DFT-r2SCAN gives AuCuMn₄Pt₂ in No. 21 a calculated band gap of 0.0 eV.
PET-MAD-S 1.6 (machine-learned potential) gives Mo₂O₃ in No. 167 (-2% axial strain in the [11-20] direction) an energy relative to the unstrained cell of 3.072 meV/atom and a uniaxial stress, positive in tension of -4.849 GPa.
DFT-PBEsol predicts that anti-CdCl2-type CY₂ (sheared by +1.12% between the [11-20] and [0001] axes) has a calculated band gap of 0.0 eV. In the lab, unstrained CY2 (R-3m) shows a band gap of 0 eV (metallic, no gap).
DFT-r2SCAN gives AlAs₅Ga₄ in No. 82 (+0.5% equibiaxial strain in (001)) a lowest optical phonon at the zone centre (negative if imaginary) of 96.66 cm⁻¹.
HSE06+D3 gives Bi₂CdS₄ in No. 166 (-1.5% axial strain in the [1-100] direction) a mean transverse strain of 0.513 %.
BEEF-vdW gives tetragonal Br₃CsPb a hole mass (harmonic mean over directions) of 0.250 m_e. Experimentally, Br3CsPb (Pnma) has a hole mass of 0.24 m_e (single crystal, angle-resolved photoelectron spectroscopy).
HSE06+D3 predicts that Kr in No. 229 has a volume of 56 Å³ per atom.
DFT-r2SCAN gives Zr5NbC5 in C2/m (+1.5% uniaxial strain along [001]) a density of states within about 0.4 eV of the Fermi level of 0.315 states/eV per atom, an energy relative to the unstrained cell of 3.339 meV/atom and a uniaxial stress, positive in tension of 5.155 GPa.
DFT-PBEsol predicts that tetragonal LaVO4 in I41/amd (remark: doubtful) has a hole mass (harmonic mean over directions) of 1.492 m_e.
DFT-r2SCAN gives AgClGa₂S₃ in No. 8 an elastic Debye temperature of 238.9 K.
DFT-r2SCAN predicts that Cu₂S₂Se₂SnZn in No. 1 has a lattice constant a of 5.553 Å, a lattice constant b of 5.559 Å, a lattice constant c of 6.786 Å, a density of 5.172 g/cm³ and a mean distance to the nearest neighbour of 2.348 Å.
PET-OMAD-S (machine-learned potential) gives Nb₂Pd₃Pt in No. 25 (+0.75% equibiaxial strain in (100)) an energy relative to the unstrained cell of 1.836 meV/atom and a mean in-plane stress, positive in tension of 2.548 GPa.